Calculations on GeSbBr (P-3m1) with r2SCAN+D4 yield a volume of 33 Å³/atom.
With r2SCAN+rVV10, we obtain for AgAlSiSe4 (I-4) a volume of 25 Å³/atom.
With DFT-r2SCAN, we obtain for Y9Pd6H (R3) a volume of 23 Å³/atom.
Calculations on Rh2CuTe (Fm-3m) with r2SCAN+rVV10 yield a volume of 15 Å³/atom.
With DFT-r2SCAN, we obtain for Cu2W4O11Te2 (Cmcm) a volume of 16 Å³/atom.
Calculations on YBiO4 (C2/c) with r2SCAN+rVV10 yield a volume of 13 Å³/atom.
With r2SCAN+D4, we obtain for V2O5 (C2/m) a volume of 13 Å³/atom. When V2O5 (Pmmn) is measured, the volume is 12.91 Å³/atom (diffraction).
With r2SCAN+rVV10, we obtain for Cs8PdI6 (I4/mmm) a volume of 49 Å³/atom.
Calculations on RbLiSe (P4/nmm) with r2SCAN+rVV10 yield a volume of 26 Å³/atom.
With DFT-HSE06, we obtain for Sn3Nb4O16 (Immm) a volume of 12 Å³/atom.
With DFT-r2SCAN, we obtain for Mn3Si (P42/n) a volume of 14 Å³/atom. Experiment gives Mn3Si (Fm-3m) a volume of 11.71 Å³/atom (diffraction).
Calculations on YGa (Cmcm) with DFT-r2SCAN yield a volume of 24 Å³/atom. In experiments on it, the volume is 23.79 Å³/atom (diffraction).
Calculations on Ti8Ga5C4 (P-6m2) with DFT-r2SCAN yield a volume of 14 Å³/atom.
Calculations on Li4RhIrPd8Ag6In12 (F-43m) with rev-vdW-DF2 yield a volume of 17 Å³/atom.
Calculations on Mg2Sc2Sn2O9 (P-3c1) with DFT-HSE06 yield a volume of 11 Å³/atom.
Calculations on Ca4Y2InO4 (I4/mmm) with DFT-r2SCAN yield a volume of 18 Å³/atom.
With DFT-r2SCAN, we obtain for Zr7O13(TeO3) (P1) a volume of 12 Å³/atom.
Calculations on Bi3O4Cl (P2/c) with r2SCAN+rVV10 yield a volume of 19 Å³/atom. In the lab, Bi3O4Cl (C2/c) shows a volume of 18.66 Å³/atom (293 K, diffraction).
Calculations on LiCaPtIn (Cmc21) with DFT-r2SCAN yield a volume of 22 Å³/atom.
With DFT-r2SCAN, we obtain for Co4AlGe3 (R3) a volume of 12 Å³/atom.
With DFT-r2SCAN, we obtain for Tl2LaHoO6 (Pc) a volume of 15 Å³/atom.
Calculations on NaBaAgSiO4 (P212121) with DFT-r2SCAN yield a volume of 16 Å³/atom.
Calculations on Ba3Ti2O6(O2) (Cm) with r2SCAN+U+rVV10 yield a volume of 14 Å³/atom.
Calculations on MgGa2Te4 (I-4) with DFT-r2SCAN yield a volume of 33 Å³/atom.